Simulation summary

Calculations on BaMnPAs (I4/mmm, No. 139) (+1.6% (110) biaxial strain) with DFT-PBEsol yield a largest spin moment on one atom of 2.903 μB and a mean in-plane stress, positive in tension of 2.027 GPa.
Calculations on InGa2As3 (P3m1) (+1.6% biaxial strain in the (10-10) plane, other dimensions held) with DFT-PBEsol (remark: without LO-TO splitting) yield a highest zone-center phonon frequency of 244 cm⁻¹.
Calculations on YLuO3 (P3m1, No. 156) (+0.8% axial strain in the [0001] direction) with AM05 yield an energy relative to the unstrained cell of 0.316 meV/atom and a uniaxial stress, positive in tension of 1.090 GPa.
Calculations on ordered Mg0.4Cd0.2Zn0.4O (R3m, No. 160) (+3% axial strain in the [0001] direction) with DFT-r2SCAN yield a mean electron effective mass of 0.27 electron masses.
Calculations on MgScLuGe2 (Cmmm, No. 65) with DFT-PBEsol yield a volume of 19.7 Å³ per atom.
Calculations on Pb3P2As4Cl4 (P3m1, No. 156) with DFT (LDA) yield a volume of 24.1 Å³ per atom.
Calculations on a sheet of BiSb3Se6 with r2SCAN+rVV10 yield an ionization potential of 5.65 eV.
Calculations on Ti5C2N3 (R-3m, No. 166) with DFT-PBEsol yield a lattice constant a of 2.998 Å, a lattice constant c of 36.76 Å, a density of 5.315 g/cm³, a mean distance to the nearest neighbour of 2.113 Å, a shortest distance from Ti to its first shell of neighbours of 2.103 Å and a longest distance from Ti to its first shell of neighbours of 2.136 Å.
Calculations on ordered PbHf0.5Ti0.5O3 (Pmm2, No. 25) with PET-MAD-S 1.6 (machine-learned potential) yield a volume of 13.6 Å³ per atom.
With DFT-r2SCAN, we obtain for a 2D slab of WSeTe a lowest optical phonon at the zone centre (negative if imaginary) of 83.65 cm⁻¹.
Calculations on CoPt2Ni3 (Cm, No. 8) (+2.4% (100) biaxial strain) with DFT-PBEsol yield a net magnetic moment of 0.74 μB per atom.
With DFT-r2SCAN, we obtain for a sheet of SnBiSbSe4 a theoretical smallest direct gap of 0.983 eV.
With PET-OMat-S (machine-learned potential), we obtain for Ti5Ge3 (P63/mcm, No. 193) a volume of 16.2 Å³ per atom. In experiments on it, the volume is 16.06 Å³/atom (diffraction).
With DFT (LDA), we obtain for SnBi4Te7 (P-3m1, No. 164) (+0.75% (0001) biaxial strain) an energy relative to the unstrained cell of 0.843 meV/atom and a mean in-plane stress, positive in tension of 0.532 GPa.
With MACE-MPA-0 (machine-learned potential), we obtain for Bi2RuScO6 (R3, No. 146) a lowest optical phonon at the zone centre (negative if imaginary) of 63.33 cm⁻¹.
Calculations on ordered AlAs0.6Sb0.4 (C2, No. 5) with PET-OMAD-S+D3(BJ) (machine-learned potential) yield a volume of 24.4 Å³ per atom.